Computed values

1. ordered Zr0.5Ti0.5H2 in P4/mmm: r2SCAN E_form -0.57 eV per atom
2. F6GePb in Fm-3m: r2SCAN V/N 19.2 Å³/atom
3. AlO4P in I23: r2SCAN V/N 23.8 Å³/atom [measured: AlO4P (P3121): volume = 12.89 Å³/atom (diffraction)]
4. BiHfLiO in P4/nmm: HSE06 V/N 17.3 Å³/atom
5. Br2I2Th in Imma: an optimally tuned hybrid (PBE-based) tuned fraction of short-range exact exchange 44.5 %, position variance ⟨r²⟩ − ⟨r⟩² of the tuning Wannier function 2.56 Å²
6. C2FeKO6 in R-3: r2SCAN V/N 12.2 Å³/atom
7. AgTe3 in P21/c: r2SCAN mass per unit volume 5.89 g/cm³, energy above the lowest-energy combination of other phases 81 meV/atom, cohesive energy per atom 2.37 eV per atom
8. MoIrP in P-62m: PBE magnetization M 0.00 μ_B/atom
9. FO3V2 in Cc: r²SCAN+U+rVV10 E_form -2.67 eV per atom
10. BiCeNi in F-43m: r2SCAN V/N 24.2 Å³/atom
11. Be2Br2CsF3 in P-3m1: HSE06 E_form -2.62 eV per atom
12. Er3OsSi2 in P63/mcm: PBEsol, harmonic lowest zone-centre optic phonon wavenumber calculated with PBEsol (negative when imaginary) 77 cm-1, highest Γ-point phonon frequency without LO-TO splitting (PBEsol) 343 cm-1, lowest phonon frequency at cell-doubling q-points (PBEsol, negative if imaginary) 45 cm-1, PBEsol minimum phonon frequency ω_min (negative if imaginary, otherwise set to 0) 0 cm-1, upper edge of the PBEsol phonon spectrum 343 cm-1, average phonon wavenumber in GGA-PBEsol 160 cm-1
13. PdF4 in Cmce: r²SCAN+rVV10 mass per unit volume 5.21 g/cm³, cohesive energy per atom 2.91 eV per atom, total density of states (TDOS) at E_F 0.381 per eV per atom
14. Rb2GdCl5 in Cmcm: r²SCAN+rVV10 mass per unit volume 3.40 g/cm³, energy above the lowest-energy combination of other phases 36 meV/atom, cohesive energy per atom 4.09 eV per atom
15. AgAl3S5 in P3m1: r²SCANh computed E_gap 0.00 eV
16. Mn2O3 in C2/c: r²SCAN+U V/N 10.4 Å³/atom [measured: Mn2O3 (Ia-3): volume = 10.48 Å³/atom (diffraction)]
17. ordered K0.5Na0.5VO3 in C2/c: r²SCAN+U mass per unit volume 2.63 g/cm³
18. Cs2NaAuBr6 in I4/mmm: HSEsol computed minimum vertical gap between the valence and conduction bands 1.74 eV, mass per unit volume 4.63 g/cm³
19. MoMnSi in Amm2, double counting: fixed, kelvin: 600: PBEsol+DMFT at 600 K with a fixed double counting, paramagnetic DMFT bandgap E_g in the PM phase 0.0 eV, DFT+DMFT mass enhancement factor 2.1, Sommerfeld parameter γ per f.u. in dynamical mean-field theory (DMFT) 18.8 mJ/(mol K²), largest dynamically screened local magnetic moment along a single axis in the paramagnetic phase (DMFT) 1.3 μ_B, largest equal-time local moment along one axis in DMFT 2.32 μ_B
20. F4Mn in I41/a, element: Li: r²SCAN+U average Li binding energy at interstitial sites 5.24 eV per atom, mean lithium intercalation potential 5.24 V, volume expansion upon Li insertion 9.0 %, lithium uptake in atoms per formula unit 0.25, energy above competing phases after full Li insertion 30 meV/atom
21. AuCr2Pt in I4/mmm: PBE E_form -0.10 eV per atom
22. K4CuO4 in I-42m: r2SCAN mass per unit volume 2.16 g/cm³, energy above the lowest-energy combination of other phases 146 meV/atom, cohesive energy per atom 3.12 eV per atom
23. As2Mn2O2Sr2Zn in I4/mmm: r2SCAN largest atom-resolved magnetic moment 3.89 μ_B, volume magnetization μ_0M 0.00 T, magnetic energy difference ΔE = E_other − E_FM (lowest-energy other order) -505 meV per magnetic atom
24. Mn5Fe2S8 in P-4: r²SCAN+rVV10 mass per unit volume 3.43 g/cm³, energy above the lowest-energy combination of other phases 39 meV/atom, cohesive energy per atom 4.34 eV per atom